DFT results

At the B3LYP level, GeSeSnTe (R3m) (remark: doubtful: the step to a band edge, which was taken from another method's bands, may not hold here) shows a calculated min. direct gap of 0.929 eV.
At the SCAN level, GaIn3S2Se2 (P3m1) ((0001) in-plane biaxial strain of +3%) shows a calculated min. direct gap of 0.227 eV.
According to WC, marcasite-type RuTe2 (Pnnm) (+1.2% uniaxial strain along [100]) has a calculated min. direct gap of 0.966 eV.
According to GGA-PBEsol, Ca2O6PSb (Fm-3m) (pressure: 8 GPa) has a calculated min. direct gap of 3.148 eV.
According to mBJ, AgAsBa (P6_3/mmc) has a calculated min. direct gap of 0.638 eV.
According to HSE06@PBE, AgCl2Li (R-3m) (+0.8% [1-100] uniaxial strain) has a calculated min. direct gap of 4.580 eV.
At the DFT-LDA level, ScAlO3 (scandium aluminate) (R32) (+2% [0001] uniaxial strain) shows a calculated min. direct gap of 4.446 eV.
According to HSE06@PBE, PbZrO3 (P4mm) (+2% biaxial strain in the (001) plane) has a calculated min. direct gap of 3.506 eV.
According to GGA-PBE, N3Sc2Y (I4/mmm) (remark: doubtful: the gap is so narrow that the bands may be crossed or inverted) has a calculated min. direct gap of 0.320 eV.
At the RPBE level, ClO8Pb2Se2V (P2_1) (under +2.25% shear between [010] and [100]) shows a calculated min. direct gap of 1.512 eV.
At the HSE level, a two-dimensional (2D) nanosheet of BiSScTe2 shows a calculated min. direct gap of 1.410 eV.
At the GGA-PBEsol level, CGeS4 (I-4) (lattice fixed to that of GeSiS4) shows a calculated min. direct gap of 1.969 eV.
At the HSE06@PBE level, HfO6PbSr2 (I4/m) shows a calculated min. direct gap of 4.385 eV.
At the HSE level, C2SiTi (P3m1) ((11-20) in-plane biaxial strain of +1.6%) shows a calculated min. direct gap of 1.713 eV.
At the DFT-LDA level, In2N4ScY (P2/m) (-0.5% [100] uniaxial strain) shows a calculated min. direct gap of 2.104 eV.
According to rev-vdW-DF2, BeLa2Sb2Te (P-6m2) (pressure: 3 GPa) has a calculated min. direct gap of 0.568 eV.
According to PBEsol+D3(BJ), cubic gallium arsenide has a calculated min. direct gap of 0.613 eV. In the lab, GaAs (F-43m) shows a band gap of 1.43 eV (zincblende).
At the DFT-LDA level, a two-dimensional (2D) nanosheet of BiS3Sb shows a calculated min. direct gap of 1.144 eV.
At the r²SCAN level, As3Cl3Cs4 (Cm) ((001) in-plane biaxial strain of +2%) shows a calculated min. direct gap of 0.560 eV.
At the r²SCAN level, HfZrSnO6 (P3m1) shows a calculated min. direct gap of 3.635 eV.
According to GGA-PBE, beta-Ge3N4 (P63/m) (+1% biaxial strain in the (0001) plane, other dimensions held) has a calculated min. direct gap of 1.488 eV.
According to HSE06@PBE, AlCsHf2OS5 (Amm2) has a calculated min. direct gap of 2.387 eV.
According to GW (G0W0 from LDA), cubic aluminum nitride (F-43m) has a calculated min. direct gap of 5.794 eV. In experiments on AlN (F-43m), the smallest direct gap is 5.93 eV (film, spectroscopic ellipsometry).
According to PBE0, rock-salt magnesium selenide has a calculated min. direct gap of 4.309 eV. Experimentally, MgSe (zinc blende, F-43m) has a band gap of 4.05 eV (300 K).
At the AM05 level, AlN6Sc3Y2 (P3m1) shows a calculated min. direct gap of 1.696 eV.
According to r²SCAN, BGaSb2 (P-4m2) (remark: doubtful: the gap is so narrow that the bands may be crossed or inverted) has a calculated min. direct gap of 0.100 eV.
According to GGA-PBE, Nb2O5 (niobium pentoxide) (Cmmm) has a calculated min. direct gap of 2.197 eV. When Nb2O5 (orthorhombic, Pbam) is measured, the band gap is 3.5 eV.
At the GLLB-SC level, a two-dimensional (2D) nanosheet of ordered InSe0.5S0.5 (uniaxial strain εxx = +4.8%, x ∥ shortest lattice vector) shows a calculated min. direct gap of 2.413 eV.
According to PBE0, GaAl2Sb3 (I-4m2) (-0.5% uniaxial strain along [001]) has a calculated min. direct gap of 2.012 eV.
According to WC, O6Pb2SnTi (P4mm) has a calculated min. direct gap of 2.058 eV.
According to GGA-PBEsol, ordered Zr0.75Ti0.25O2 (P4/mmm) has a calculated min. direct gap of 1.495 eV.
At the revPBE level, ZrSiO4 (zirconium silicate) (P312) shows a calculated min. direct gap of 5.068 eV.